Simulation summary

crystal; symmetry; case; functional; remark; result; expt.
tetragonal Ga₂Sc₂YN₅; I4/mmm, #139; -; DFT-PBEsol; -; ΔEf -1.14 eV atom⁻¹; -
1T-TiTe₂; P3̄m1, #164; -0.5% axial strain in the [112̄0] direction; PBEsol+DMFT; -; "largest long-lived d-shell local moment in the paramagnetic state 0.123 Bohr magnetons; largest instantaneous d-shell moment m_inst 1.547 Bohr magnetons; quasiparticle mass enhancement 1.149"; -
Hf2InC MAX phase; P63/mmc; -; LAK; doubtful: it includes the strain energy of another functional's geometry; ΔEf -0.78 eV atom⁻¹; -
Ba2SrInO; P4/mmm; -; DFT-HSE06; -; "density of states N(E) averaged over approximately EF ± 0.2 eV 0.510 states/eV per atom; Voigt–Reuss–Hill shear modulus 21.26 GPa; E_Hill 52.78 GPa; c11 54.65 GPa; c12 11.27 GPa; c13 30.50 GPa"; -
Ta2SnS6; P-1; -; HSE06+D3(BJ); doubtful: it includes the strain energy of another functional's geometry; ΔEf -0.91 eV atom⁻¹; -
tetragonal GaAgTe₂; I4̄2d, #122; +0.5% isotropic strain within the (001) plane; MACE-MPA-0 (machine-learned potential); -; "elastic strain energy 0.182 meV atom⁻¹; mean in-plane stress σ∥ (positive = tensile) 0.185 GPa"; -
tetragonal PdPtIrSi₃; P4mm, #99; at p = 20 GPa; DFT (LDA); -; calculated VBM–CBM gap 0.00 eV; -
monoclinic Al₃Cd₇; C2/m, #12; -; DFT-r2SCAN; -; volume 20.5 A^3/atom; -
tetragonal RhIrBa₂As₂F₂; P4̄m2, #115; -; PET-MAD-S 1.6 (machine-learned potential); -; "c44 35.87 GPa; Poisson's ratio from the Hill-averaged bulk and shear moduli 0.297; polycrystalline longitudinal sound velocity 3.797 km s⁻¹; isotropic aggregate VS 2.040 km s⁻¹; Debye temperature from elastic constants 247.7 K"; -
trigonal AgScSe₂; P3m1, #156; -; MS-PBEl; -; directional harmonic mean hole mass ⟨1/mh*⟩⁻¹ 0.390 m₀; -
rhombohedral In₇Te₁₀; R32, #155; -; DFT-r2SCAN; -; directional harmonic mean hole mass ⟨1/mh*⟩⁻¹ 3.054 m₀; -
rhombohedral WMoRb₂Cl₁₂; R3̄m, #166; +4.5% (0001) biaxial strain, out-of-plane dimension fixed; DFT-HSE06; -; highest spin magnetic moment among all atomic sites 0.875 Bohr magnetons; -
trigonal ZnSnSe₂; P3m1, #156; -; BEEF-vdW; -; ΔEf -0.46 eV atom⁻¹; -
rhombohedral CdNaBr₃; R3̄, #148; -; DFT (LDA); -; me* 0.27 m₀; -
L10 PtCo; -; FM configuration; DFT (LDA); -; net magnetization 1.04 μ_B/atom; PtCo (P4/mmm): net moment 1.2 μB/atom
monoclinic GaIn₃Se₃S; Cm, #8; +2% isotropic strain within the (100) plane; rev-vdW-DF2; -; "elastic strain energy 5.196 meV atom⁻¹; mean in-plane stress σ∥ (positive = tensile) 1.463 GPa"; -
MnPtTe; R3m; -; DFT-HSE06; -; calculated VBM–CBM gap 0.00 eV; -
tetragonal MnLi₂Cl₄; I4̄2m, #121; +2.4% isotropic strain within the (001) plane; DFT-PBEsol; -; "lattice constant a 5.672 Å; unit cell dimension c 10.34 Å; ρ 2.104 g cm⁻³; mean NN distance 2.342 Å; shortest Li–X distance (X in the first shell) 2.373 Å; maximum distance from Li to its first-shell neighbors 2.373 Å"; -
triclinic C₁₄H₁₂N₂O₄; P1̄, #2; +1.6% isotropic strain within the (001) plane; rVV10; doubtful; directional harmonic mean hole mass ⟨1/mh*⟩⁻¹ 4.395 m₀; -
tetragonal Al₅Cu₂Ta; I4/mmm, #139; at p = 6 GPa; DFT-HSE06; -; calculated VBM–CBM gap 0.00 eV; -
orthorhombic Ti₄C₃O; Cmmm, #65; -; DFT-HSE06; doubtful: it includes the strain energy of another functional's geometry; ΔEf -1.49 eV atom⁻¹; -
hexagonal Hf₂CTe; P6₃/mmc, #194; -; DFT-PBEsol; without LO-TO splitting; top zone-centre optical mode 557 1/cm; -
cubic IrCuCs₂I₆; Fm3̄m, #225; -; DFT-r2SCAN; doubtful: the gap is so narrow that the bands may be crossed or inverted; calculated direct gap Eg,dir 0.051 eV; -
TaTi2Mo13; P4/mmm; -; PET-MAD-S 1.6 (machine-learned potential); -; "Voigt–Reuss–Hill shear modulus 85.15 GPa; E_Hill 219.8 GPa; c11 316.8 GPa; c12 103.9 GPa; c13 104.8 GPa; c33 316.4 GPa"; -